Calculated properties

PBEsol predicts that Pb4Sn2Nb2O13 (Imm2) has a density ρ of 8.132 g/cc, a mean nearest-neighbour distance of 2.068 angstrom, a cell length a of 7.453 angstrom, a cell length b of 7.528 angstrom, a length of lattice vector c of 10.63 angstrom and a mean bond length between the Nb site and its 5 nearest neighbours of 1.972 angstrom.
MACE-MPA-0 (machine-learned potential) predicts that HfZrSi2O8 (I-4m2) ((001) plane strained biaxially by -1.5%) has a lowest zone-center optical phonon frequency (negative if imaginary) of 134.2 cm^-1.
PBE predicts that hcp Au (P63/mmc) has a volume per atom of 18.2 Å^3/atom. In experiments on it, the volume is 17.77 Å³/atom (diffraction).
r2SCAN predicts that HgTe5 (Pmna) (remark: doubtful: it includes the strain energy of another functional's geometry) has a formation energy from the elements of 0.15 eV/atom.
PBE predicts that a two-dimensional crystal of NiO (in-plane ε_xx = ε_yy = -0.75%) has a net spin moment of 0.52 μ_B/atom.
r2SCAN gives CuAu-ordered Ga2AsSb (P-4m2) (-2.4% biaxial strain in the (001) plane) an ε_⊥ (normal to the (001) plane) of 2.010 %.
MACE-MPA-0 (machine-learned potential) gives HfV3Nb2N6 (P3m1) a volume per atom of 10.0 Å^3/atom.
revTPSS predicts that CdZnTe2 (P-4m2) ((001) plane strained biaxially by -2%) has a volume per atom of 30.9 Å^3/atom.
MACE-MPA-0 (machine-learned potential) gives PbMn3V4O12 (Im-3) a lowest zone-center optical phonon frequency (negative if imaginary) of -236.0 cm^-1.
LAK gives FePt3 (P4/mmm) (+2.25% biaxial strain in the (001) plane) an electronic DOS in a window of about ±0.4 eV centered on the Fermi energy of 0.641 states/eV per atom and a largest atomic spin magnetic moment of 3.631 μ_B. In the lab, unstrained FePt3 (Pm-3m) shows an ordered moment of 3.3 μB (for Fe, neutron diffraction).
PET-OMAD-S+D3(BJ) (machine-learned potential) gives Ba2SbNbTe6 (P-3m1) (at 2 gigapascals) a volume per atom of 29.9 Å^3/atom.
r2SCAN+D4 predicts that K3SI (R3) (remark: without LO-TO splitting) has a highest optical phonon frequency at Γ of 229 cm^-1.
AM05 predicts that TaSbSe5 (I4mm) (at 20 gigapascals) has an electronic DOS in a window of about ±0.2 eV centered on the Fermi energy of 0.555 states/eV per atom.
PBE gives ZrMn6Sn4Ge2 (P6/mmm) a net spin moment of 0.00 μ_B/atom.
r2SCAN gives fluorite-type SrCl2 a volume per atom of 28.5 Å^3/atom. Experiment gives it a volume of 28.30 Å³/atom (diffraction).
PBE gives orthorhombic perovskite BaTiO3 ((001) plane strained biaxially by -1.2%) a calculated bandgap energy of 2.33 eV. Experimentally, unstrained BaTiO3 (tetragonal, P4mm) has a band gap of 3.3 eV.